Calculated properties

Within hybrid DFT (HSE06), NdAlSi2 (P-3m1, no. 164) is found to have a theoretical bandgap energy of 0.0 eV.

Within hybrid DFT (HSE06), Tl5HgNb2S8 (C2) (close pair) (remark: doubtful: it includes the strain energy of another functional's geometry) is found to have a pair interaction energy (negative = attractive) of -0.898 eV.

Within HISS, MoCoNi2Si5 (I-4m2) is found to have a near-Fermi-level density of states (DOS, window half-width ≈ 0.2 eV) of 0.252 states/eV per atom.

Within r2SCAN+D3(BJ), gallium-site tin (14-fold site) in YRh4CuGa2 (P4/mmm, no. 123) (1 of 8 replaced) is found to have a substitution energy of -0.2 eV.

Within hybrid DFT (HSE06), aluminum-site tin (site 2 of 2) in ordered In0.5Ga0.125Al0.375P (Cm, no. 8) (1 of 6 replaced) is found to have a substitution energy of 2.5 eV.

Within DFT-PBEsol, Mg substituting for Al (site 3 of 3) in MoAl5 (P6322) (1 in 40) is found to have a near-Fermi-level density of states (DOS, window half-width ≈ 0.4 eV) of 0.209 states/eV per atom.

Within HISS, the (001) surface of Ag5Al6 (C2/m) (13.3 Å film) (remark: doubtful) is found to have a near-Fermi-level density of states (DOS, window half-width ≈ 0.2 eV) of 0.334 states/eV per atom.

Within DFT-PBEsol, a neutral gallium antisite on the zinc site in MgAg3ZnGa (P21/m, no. 11) (pure-element reservoirs, 36-atom supercell) is found to have a formation energy of 0.0 eV.

In experiments on AlN (P63mc), the volume is 10.43 Å³/atom (diffraction). Within DFT (r2SCAN), AlN (P42/mnm, no. 136) is found to have an atomic volume of 11 Å^3/atom.

A film with its surfaces parallel to the (001) planes of GeO2 (~10 Å thick, outermost O replaced by S) was studied in hybrid DFT (HSE06), where its theoretical direct band gap equals 3.501 eV.

A film with its surfaces parallel to the (110) planes of CrRh4 (parent-cubic {210} orientation, thickness of about 13 Å, with replacement of the outermost rhodium by cobalt) was studied in DFT (r2SCAN) (remark: doubtful), where its electron work function equals 4.5 eV.

Lithium-site sodium in layered LiRhO2 (1 of 13 replaced) was studied in DFT-PBEsol, where its substitution energy equals 0.6 eV.

Within SevenNet-0 (machine-learned potential), VCo4Al5 (P4/mmm) is found to have a lowest optical phonon frequency at Γ (imaginary shown as negative) of 78.60 cm^-1.

Within hybrid DFT (HSE06), the (100) surface of ordered Ga0.8Al0.2P0.2Sb0.8 (Imm2, no. 44) (thickness t = 4.2 Å) is found to have a theoretical direct band gap of 1.202 eV.

Carbon-site silicon in Ti3AuC (Cmcm, no. 63) (1 of 6 replaced) was studied in DFT (r2SCAN), where its near-Fermi-level density of states (DOS, window half-width ≈ 0.4 eV) equals 0.731 states/eV per atom.

Within HISS, the (11-20) surface of ordered Cd0.25Zn0.75Te (R3m, no. 160) (thickness t = 8.7 Å) is found to have a theoretical bandgap energy of 2.8 eV.